Calculations on TaMn4Ru in F-43m (+2% (111) biaxial strain) with MACE-MPA-0 (machine-learned potential) yield a mean atomic volume of 12.7 Å^3/atom.
Calculations on GeClBr in Pmn2_1 with r2SCAN+rVV10 yield a mean atomic volume of 29.2 Å^3/atom.
When ZrO2 (P42/nmc) is measured, the volume is 11.16 Å³/atom (diffraction). Calculations on t-zirconia with SevenNet-0 (machine-learned potential) yield a mean atomic volume of 11.8 Å^3/atom.
Experiment gives CdGeO3 (C2/c) a volume of 13.41 Å³/atom (diffraction). With DFT (PBEsol), we obtain for cadmium metagermanate ilmenite in R-3 a mean atomic volume of 11.3 Å^3/atom.
In the lab, Co2As2O7 (P-1) shows a volume of 11.81 Å³/atom (295 K, diffraction). With DFT (PBEsol), we obtain for beta-cobalt pyroarsenate in C2/m (remark: doubtful: it relaxed to a cell whose proportions differ from the given one's by over 8%) a mean atomic volume of 11.6 Å^3/atom.
With DFT (PBEsol), we obtain for TiSnS2Te2 in C2 a mean atomic volume of 32.7 Å^3/atom.
With MACE-MPA-0 (machine-learned potential), we obtain for In2Ga2PAs3 in Fmm2 a mean atomic volume of 25.9 Å^3/atom.
Calculations on Ti2Co2NiAl in P2/m with DFT (r2SCAN) yield a mean atomic volume of 12.6 Å^3/atom.
Calculations on Ba2AuCu in R3m with DFT (PBEsol) yield a mean atomic volume of 36.0 Å^3/atom.
Calculations on Hf3InN in Cmcm with HSE12 yield a mean atomic volume of 17.7 Å^3/atom.
With hybrid DFT (HSE06), we obtain for MgMnCr4Se8 in F-43m a mean atomic volume of 21.9 Å^3/atom.
With hybrid DFT (HSE06), we obtain for GePb2Si2C4Sn in P1 (under uniaxial strain of -0.5% in the [001] direction) a mean atomic volume of 15.9 Å^3/atom.
Calculations on GaAl2Sb3 in Pmn2_1 with PET-OMat-S (machine-learned potential) yield a mean atomic volume of 30.2 Å^3/atom.
Calculations on CaLa2Zn in P4/mmm with DFT (PBEsol) yield a mean atomic volume of 31.4 Å^3/atom.
With DFT (PBEsol), we obtain for Ir2SiGe3 in Pm a mean atomic volume of 16.5 Å^3/atom.
Calculations on Sr2YLuAg2Se6 in Cm with DFT (r2SCAN) yield a mean atomic volume of 25.9 Å^3/atom.
With MACE-MPA-0 (machine-learned potential), we obtain for In2Ga3Ge in Pm (remark: doubtful) a mean atomic volume of 21.8 Å^3/atom.
Calculations on Mg4HgO5 in I4/m with LAK yield a mean atomic volume of 10.7 Å^3/atom.
Calculations on trinickel silicide in Pm-3m with SCAN yield a mean atomic volume of 10.3 Å^3/atom.
Calculations on Ag2In2S3Se in C2 with hybrid DFT (HSE06) yield a mean atomic volume of 25.6 Å^3/atom.
With DFT (PBEsol), we obtain for MgSn5 in P-62m a mean atomic volume of 25.3 Å^3/atom.
With DFT-LDA, we obtain for Rh2ZnAl in Fm-3m a mean atomic volume of 12.8 Å^3/atom.
Calculations on Na2PtSe2 in Cmc2_1 with PET-MAD-S 1.6 (machine-learned potential) yield a mean atomic volume of 22.6 Å^3/atom.
With DFT (PBEsol), we obtain for NbMoSi4 in C2/m (at a pressure of 4.5 GPa) a mean atomic volume of 13.6 Å^3/atom.